Task: estimate the BLYP result for samarium bismuth tungsten oxide (SmBiW2O9) (Pnma).
Answer: lattice constant a 33.284 Å, lattice constant b 5.809 Å and lattice constant c 4.079 Å
Experimentally, it has a = 32.38, b = 5.664, c = 3.996 Å (293 K, diffraction, on the paper's own axes).

Task: estimate the HSE06 result for Hg2SO4 (P2/c).
Answer: theoretical least direct gap 4.23 eV

Q: What does PBE0 give for 312 MAX phase Ti3GeC2 (remark: the same as without the splitting, since it is a metal in PBE0)?
A: The highest phonon at Γ with LO-TO splitting is 706 cm⁻¹.

Q: What does LAK give for cubic BAs (F-43m)?
A: The theoretical least direct gap is 3.60 eV.
As measured, it has a smallest direct gap of 4.12 eV (298 K, ellipsometry).

Q: What does r²SCANh give for rock-salt MnO?
A: The energy of formation is -2.01 eV per atom.
In the lab, it shows a formation enthalpy of -385 kJ/mol (298 K).

Task: estimate the PBE0, Reuss's bound, as under hydrostatic pressure result for LiN3 (C2/m).
Answer: bulk modulus 29 GPa
Experiment gives it a bulk modulus of 19.1 GPa (equation of state).

Q: What does PBE give for MnB4 (P21/c)?
A: The lattice constant a is 5.434 Å, the lattice constant b is 5.352 Å, the lattice constant c is 5.467 Å and the cell angle β is 114.77 degrees.
In the lab, it shows a = 5.476, b = 5.367, c = 5.502 Å (monoclinic, Peierls-distorted, single crystal, 300 K, P21/c setting, single-crystal X-ray diffraction, on the paper's own axes).

Task: estimate the SCAN result for CuSe3Br (Pmna).
Answer: elastic constant C33 51.3 GPa, elastic constant C44 14.9 GPa and elastic constant C66 5.4 GPa

Q: What does AFQMC give for rock-salt RbI (geometry optimized at the r²SCAN+rVV10 level)?
A: The cohesive energy is 2.86 eV per atom.
Measurements on it find a cohesive energy of 2.7 eV per atom.

Q: What does vdW-DF2 give for Cd4As2I3 (Pa-3)?
A: The volume is 35.8 Å³ per atom.
Experiment gives it a volume of 30.46 Å³/atom (diffraction).

Task: estimate the r²SCAN+rVV10 result for L12 ScAl3 (Pm-3m).
Answer: lattice constant a 4.080 Å
Experimentally, ScAl3 (Pm-3m) has a = 4.103 Å (L12 ordered cubic, 300 K).

Task: estimate the r²SCAN0 result for orthorhombic Sb2Se3 (Pnma).
Answer: theoretical least direct gap 2.39 eV
When it is measured, the smallest direct gap is 1.17 eV (orthorhombic, 298 K).